Q: What does PBEsol give for Zr6La7SrN14 in R-3 (compare: mixture)?
A: The volume in PBEsol is 14.71 Å³ per atom and the formation energy in PBEsol is -1.583 eV per atom.

Task: estimate the r2SCAN result for the (10-12) facet of NbHf2C3 in P-3m1.
Answer: surface energy 1.69 J/m2

Task: estimate the a learned potential, on a structure that the potential relaxed and DFT didn't result for NiZn3 in Pm-3m.
Answer: volume by a learned potential, on a structure that it relaxed and DFT didn't 12.87 Å³ per atom, formation energy by a learned potential, on a structure that it relaxed and DFT didn't -0.175 eV per atom and energy above rivals by a learned potential, on a structure that it relaxed and DFT didn't 40 meV per atom

Task: estimate the r²SCAN+U+rVV10 result for MoVCuO6 in C2/m.
Answer: density 4.96 g/cm³ and energy above competing phases 37 meV/atom

Task: estimate the r²SCAN+U result for Ba4Cu3O9Se in R3m.
Answer: density 6.19 g/cm³ and energy above competing phases 98 meV/atom

Q: What does r2SCAN give for CsAlO4Te in Cmc21?
A: The density is 4.49 g/cm³, the energy above competing phases is 20 meV/atom and the cohesive energy is 4.66 eV/atom.

Task: estimate the the study of doping limits (r²SCAN, against HSE06's band edges) result for Zn5MgO6 in Cm.
Answer: p-type doping limit above the valence-band top 0.18 eV and n-type doping limit below the conduction-band bottom -1.76 eV

Q: What does r²SCAN+rVV10 give for the (301) facet of SnBaSb2 in I4/mcm?
A: The surface energy is 0.61 J/m2.

Q: What does HSE06 give for Th5LaCs2O11N in Pm?
A: The energy of formation is -3.29 eV/atom.

Task: estimate the r²SCAN+rVV10 result for AuCsTeS2 in C2/m.
Answer: density 5.60 g/cm³, energy above competing phases 18 meV/atom and cohesive energy 3.22 eV/atom

Task: estimate the HSE06 result for Si3As4 in P-43m.
Answer: net moment 0.00 μB/atom

Q: What does r2SCAN give for Zr3C2Te in R-3m?
A: The energy of formation is -0.89 eV/atom.

Task: estimate the r2SCAN result for NiLa2BaS2 in P-3m1.
Answer: energy of formation -1.58 eV/atom

Task: estimate the DD-r²SCANH with spin-orbit coupling result for AlCuCa2As2Se in P2/m.
Answer: computed band gap 1.43 eV

Q: What does r2SCAN give for the (310) facet of Os4Y5Ge10 in P4/mbm?
A: The work function is 4.37 eV.

Task: estimate the r2SCAN result for ZnEr2Se4 in R-3m (remark: 4f moments left out).
Answer: net moment 0.00 μB/atom

Q: What does HSE06 give for TaCuS3 in P-1?
A: The computed band gap is 0.57 eV.
As measured, TaCuS3 (Pnma) has a band gap of 1.24 eV (photoluminescence).

Q: What does r²SCANh give for Ca16La7BeSb8O48 in P1?
A: The computed least direct gap is 1.68 eV, the density is 5.07 g/cm³ and the energy above competing phases is 82 meV/atom.

Task: estimate the r²SCAN+rVV10 result for Sn5Te6 in R-3m.
Answer: net moment 0.00 μB/atom

Q: What does r2SCAN give for BaNaBP2 in Fmmm?
A: The volume is 26.1 Å³/atom.

Q: What does r2SCAN give for Ti7MnO16 in P2/m?
A: The net moment is 0.00 μB/atom.

Q: What does r²SCAN+rVV10 give for Ba9Na14K4O18 in P-3m1?
A: The density is 4.20 g/cm³, the energy above competing phases is 19 meV/atom and the cohesive energy is 3.94 eV/atom.

Task: estimate the r2SCAN result for Pt2Si in I4/mmm.
Answer: net moment 0.00 μB/atom

Q: What does r2SCAN give for RuMo3 in Pm-3n?
A: The energy of formation is 0.05 eV/atom.

Q: What does r2SCAN give for HgCu3Se4 in P-43m?
A: The net moment is 0.00 μB/atom.

Task: estimate the r²SCAN+rVV10 result for the (001) facet of RhBa2H2 in I4/mmm.
Answer: work function 2.71 eV

Q: What does r2SCAN give for Hg2Au2Cu in Cmmm?
A: The net moment is 0.00 μB/atom.

Task: estimate the r2SCAN result for HfTi2Ni2 in C2/m.
Answer: density 8.41 g/cm³, energy above competing phases 67 meV/atom, cohesive energy 5.31 eV/atom and states at Fermi level 0.91 per eV per atom

Q: What does r2SCAN give for the (02-21) facet of Sn5Ga3Co8Ta8Li3 in R3m (no spin) (remark: may be polar)?
A: The surface energy is 2.37 J/m2.

Q: What does HSE06 give for TiZr2Zn3N6 in P31m?
A: The computed band gap is 2.93 eV.

Q: What does r2SCAN give for As2O5Te in C2/c?
A: The density is 4.17 g/cm³, the energy above competing phases is 36 meV/atom and the cohesive energy is 3.93 eV/atom.

Task: estimate the HSE06 result for AuMg2O2Cl in R-3m.
Answer: computed least direct gap 3.35 eV and computed band gap with spin-orbit coupling 3.08 eV